DFT results

CdZnTe2 (P3m1, no. 156) / PET-OMAD-S (machine-learned potential) (remark: without LO-TO splitting) / highest zone-center phonon: 176 cm⁻¹
W2MoO9 (Cmmm) / PW91 (remark: without LO-TO splitting) / highest zone-center phonon: 989 cm⁻¹
MnPtO3 (R3c, no. 161) / PET-OMat-S (machine-learned potential) (remark: without LO-TO splitting) / highest zone-center phonon: 552 cm⁻¹
wurtzite AlAs (P63mc, no. 186) / PBEsol (remark: without LO-TO splitting) / highest zone-center phonon: 357 cm⁻¹; vs experiment: AlAs (zinc blende, F-43m): highest zone-centre phonon = 363 cm⁻¹ (Raman)